Computed values

According to GGA-PBEsol, CaGa2Al2 (P4/nmm) has a volume of 20.1 Å³/atom. Experiment gives CaGa2Al2 (I4/mmm) a volume of 20.16 Å³/atom (diffraction).
At the GGA-PBEsol level, the (001) surface plane of cubic V2Al3 (P4132, #213) (t_film = 6.6 Å) shows a surface energy of 1.84 J/m2.
At the SevenNet-0 (machine-learned potential) level, tetragonal ordered YCd0.5Mg0.25Zn0.25AsO (I-42m, #121) shows a formation energy of -1.82 eV/atom.
According to r2SCAN meta-GGA, the neutral point defect V_In (site 6 of 6) in monoclinic In6Al2N5P3 (Cm, #8) (supercell of 32 atoms) has a density of states within about 0.4 eV of the Fermi level of 0.340 states/eV per atom.
According to r2SCAN+SOC, the point defect Pt_Pd (12-fold site) in monoclinic La3Pd5Si (C2/m, #12) (site fraction 1/20) has a substitution energy of -0.48 eV.
At the HSEsol level, the (010) surface plane of monoclinic wolframite-type copper tungstate (t_film = 5.5 Å) (remark: not the ground state) shows a net magnetic moment of 0.17 μB/atom.
At the HSE06+D3 level, a 2D form of orthorhombic ZrSSe (Pmn21, #31) (1 ML) shows a calculated band gap of 1.50 eV. In the lab, bulk ZrSSe (alloy, P-3m1) shows a band gap of 1.32 eV (optical absorption).
At the optPBE-vdW level, the (110) surface plane of orthorhombic CaLaNiCu (Amm2, #38) (t_film = 4.3 Å) (remark: doubtful: it includes the strain energy of another functional's geometry) shows a surface energy of 0.91 J/m2.
According to r2SCAN+D3(BJ), the neutral point defect V_O (6-fold site) in orthorhombic SrTcO3 (Imma, #74) (supercell of 30 atoms) has a density of states within about 0.4 eV of the Fermi level of 0.527 states/eV per atom.
At the GGA-PBEsol level, the (110) surface plane of tetragonal ordered Hg0.5Zn0.5Te (I-42d, #122) (t_film = 8.9 Å) shows an electron affinity of 3.91 eV.
According to PET-OMat-S (machine-learned potential), monoclinic InGa2AsSb2 (Cm, #8) has an elastic Debye temperature of 234.6 K.
According to WC, blue gold (AuIn2) (remark: doubtful) has a density of states within about 0.4 eV of the Fermi level of 0.310 states/eV per atom.
At the HSE03+SOC level, the (10-10) surface plane of trigonal Ta2Mo2CN (P-3m1, #164) (t_film = 13.4 Å) (remark: doubtful: it includes the strain energy of another functional's geometry) shows a surface energy of 3.16 J/m2.
At the PET-OMAD-S (machine-learned potential) level, the (100) surface of Zr5TiC6 (C2/m) (13.8 Å film) shows a surface energy of 1.71 J/m2.
At the DFT-LDA level, the neutral point defect V_In (site 2 of 2) in trigonal InGaAlSb3 (P3m1, #156) (supercell of 36 atoms) (remark: doubtful: the moment doesn't fit the electron count, so bands are partly filled on this k-mesh) shows a net spin moment of the cell of 0.730 μB and a largest spin moment on one atom of 0.211 μB.
At the PET-MAD-S 1.6 (machine-learned potential) level, orthorhombic Ag5Cu (Amm2, #38) shows a volume of 16.5 Å³/atom.
At the r2SCAN+rVV10 level, the neutral point defect V_Zr (5-fold site) in monoclinic Zr2Ti5NiSi8 (Pm, #6) (supercell of 32 atoms) shows a density of states within about 0.4 eV of the Fermi level of 0.542 states/eV per atom.
At the DFT-LDA level, the (10-11) surface of AlB2-type VB2 (P6/mmm) (15.6 Å film) shows a density of states within about 0.2 eV of the Fermi level of 0.386 states/eV per atom.
According to r2SCAN meta-GGA, the point defect Hf_Nb in hexagonal Nb2Cu3Al (P63/mmc, #194) (site fraction 1/12) has a substitution energy of -0.40 eV.
At the HSE06 hybrid DFT level, the point defect Sc_Nb in A15 Nb3Au (site fraction 1/24) shows a density of states within about 0.4 eV of the Fermi level of 0.909 states/eV per atom.
According to GAM, orthorhombic Ni5In (Cmmm, #65) has a density of states within about 0.2 eV of the Fermi level of 1.403 states/eV per atom, a spin polarisation near the Fermi level of -64.50 % and a largest spin moment on one atom of 0.418 μB.
At the GGA-PBEsol level, the point defect Hf_Ta in tetragonal TaWCr2 (P4/mmm, #123) (x_Hf = 25%) shows a density of states within about 0.4 eV of the Fermi level of 0.723 states/eV per atom.
According to HSE06 hybrid DFT, hexagonal Mg3Pd2Ag3 (P-62m, #189) has a calculated band gap of 0.00 eV.
At the LAK level, TaNb2Cd2 (I4/mmm) shows a density of states within about 0.4 eV of the Fermi level of 0.585 states/eV per atom.
According to GGA-PBEsol, rhombohedral Cs2K2CdAs2 (R-3m, #166) has a hole mass (harmonic mean over directions) of 1.222 m_e, a shear modulus (Hill average) of 5.86 GPa, a Young's modulus (Hill average) of 15.46 GPa, an elastic constant C11 of 22.89 GPa, an elastic constant C12 of 8.29 GPa and an elastic constant C13 of 8.63 GPa.
At the SOGGA level, tetragonal Nb3ON2 (P4/mmm, #123) (remark: doubtful: the cell and its end members may not have kept one structure) shows an energy of mixing from NbO and NbN in the Pm-3m structure of -83.75 meV/atom.
At the rev-vdW-DF2 level, the (110) surface of KNa2Sb (Fm-3m) (13.6 Å film) (remark: doubtful: it includes the strain energy of another functional's geometry) shows a surface energy of 0.44 J/m2.
According to r2SCAN+rVV10, the point defect Co_Si in wurtzite-derived beryllium silicon nitride (site fraction 1/8) (remark: doubtful: the cell isn't fully relaxed) has a net spin moment of the cell of 5 μB and a largest spin moment on one atom of 2.934 μB.
At the HSE06 hybrid DFT level, the neutral point defect Al_Ni in tetragonal Rh3NiAl4 (P4/mmm, #123) (relative to the pure elements, supercell of 32 atoms) (remark: doubtful: it includes the strain energy of another functional's geometry) shows a formation energy of 1.78 eV.
According to MACE-MPA-0 (machine-learned potential), the neutral point defect Al_Y in trigonal Y3IrPd2Al3 (P31m, #157) (relative to the pure elements, supercell of 27 atoms) has a formation energy of 1.08 eV.
At the HSE06 hybrid DFT level, BaNiO2 (P3121) shows a volume of 16.6 Å³/atom. In experiments on BaNiO2 (Cmcm), the volume is 15.66 Å³/atom (diffraction).
According to r2SCAN+D3(BJ)-ATM, the (010) surface of Y5HfN6 (C2/m) (10.1 Å film) has a density of states within about 0.2 eV of the Fermi level of 0.243 states/eV per atom.